First-principles data

Within r²SCAN, HgZnTe2 in R3m is found to have a V/N of 31.9 Å3/atom.
Within r²SCAN, Ti2HfMoC4 in P2/m, #10 is found to have a V/N of 10.7 Å3/atom.
HfZrO4 (HZO) in Cmmm, #65 (+4.5% shear strain between [100] and [010]) was studied in HSE06@PBE, where its theoretical smallest direct gap equals 5.553 eV.
Within GW (G0W0 from PBE), cubic diamond (carbon) is found to have a theoretical bandgap energy of 5.49 eV. Measurements on C (Fd-3m) find a band gap of 5.5 eV (diamond, bulk).
Within GFN1-xTB (tight binding), WMoS3Se in Cm, #8 (-3% biaxial strain in the (100) plane) (remark: doubtful: it relaxed to a cell whose proportions differ from the given one's by over 8%) is found to have a V/N of 16.7 Å3/atom.
CeRhIn5 in P4/mmm, #123 was studied in MACE-MPA-0 (machine-learned potential), where its V/N equals 24.0 Å3/atom.
Within WC, PtNiCu3 in R3m (+3% biaxial strain in the (0001) plane) is found to have a magnetic moment per atom of 0.08 μ_B/atom.
Sr2RuNbO6 in P4/mmm, #123 was studied in MACE-MPA-0 (machine-learned potential), where its elastic tensor component C44 equals 55.48 GPa, its Poisson's ratio from the Hill-averaged bulk and shear moduli equals 0.315, its longitudinal wave speed cL in a polycrystal equals 6.425 km s⁻¹, its shear sound speed (polycrystalline) equals 3.339 km s⁻¹ and its θD from the mean sound velocity equals 469.2 K.
SiGe7 in P3m1 was studied in PBE0, where its theoretical smallest direct gap equals 1.430 eV.
Within PBEsol, delta′-Ti2N in I41/amd is found to have an enthalpy of formation of -1.47 eV atom⁻¹. As measured, Ti2N (P42/mnm) has a formation enthalpy of -397.4 kJ/mol (handbook value quoted as experimental).
Within r²SCAN, In2AlP2Sb in I-4m2, #119 (+1.5% biaxial strain in the (001) plane) is found to have a frequency of the lowest Γ-point optical mode (negative values denote imaginary frequencies) of 49.98 cm-1.
Within LDA, Si2GeO6 in C222 (-2% biaxial strain in the (001) plane) is found to have an electron effective mass m* of 0.54 mₑ.
Within PBE, δ-AuSn in P63/mmc (-4.5% biaxial strain in the (11-20) plane, other dimensions held) is found to have an electronic DOS in a window of about ±0.2 eV centered on the Fermi energy of 0.308 states/eV per atom and a Fermi-surface average of vF of 11.42 10⁵ m/s.
InAl3P4 in P3m1, #156 (+1% biaxial strain in the (11-20) plane) was studied in PBE, where its lattice strain perpendicular to the (11-20) planes equals -0.635 %.
Sn5S3Se7 in Cm, #8 was studied in rev-vdW-DF2, where its V/N equals 25.9 Å3/atom.
Within r²SCAN, Co2Mn3SbO8 in R-3m, #166 is found to have a largest single-site spin moment (m_max) of 4.290 μ_B.
YInN2 in P-3m1 was studied in PBEsol, where its theoretical smallest direct gap equals 0.989 eV.
Within PBEsol, a 2D slab of MoO3 (molybdenum trioxide) (-1.5% biaxial strain in its plane) is found to have an ionization potential of 8.38 eV.
Within GLLB-SC, TiSi5N8 in I-4, #82 (at 6 GPa) is found to have a theoretical bandgap energy of 4.57 eV.
Mn6AlGaC2 in Fm-3m, #225 (spins ferromagnetic) was studied in LDA, where its electronic DOS in a window of about ±0.2 eV centered on the Fermi energy equals 0.957 states/eV per atom, its spin polarization P close to the Fermi level equals -32.40 % and its largest single-site spin moment (m_max) equals 1.647 μ_B.
Within SevenNet-l3i5 (machine-learned potential), Mg2Sn2S3Se in Cm is found to have a Hill-averaged shear modulus GH of 18.82 GPa, a VRH-averaged elastic modulus E of 47.26 GPa, a Poisson's ratio from the Hill-averaged bulk and shear moduli of 0.255, a longitudinal wave speed cL in a polycrystal of 3.684 km s⁻¹, a shear sound speed (polycrystalline) of 2.112 km s⁻¹ and a θD from the mean sound velocity of 246.8 K.
Within PBEsol, GdPt2Si2 in I4/mmm, #139 is found to have a V/N of 16.9 Å3/atom. When GdPt2Si2 (P4/nmm) is measured, the volume is 17.17 Å³/atom (diffraction).
Within PBE, SrZnOsO4 in I4mm, #107 is found to have an electronic DOS in a window of about ±0.2 eV centered on the Fermi energy of 0.426 states/eV per atom.
Within PBE, ZrTi5N4O6 in Cm, #8 (+0.5% biaxial strain in the (001) plane) is found to have a maximum first-shell Zr–neighbour separation r_max of 2.264 angstrom and a lattice strain perpendicular to the (001) planes of -0.314 %.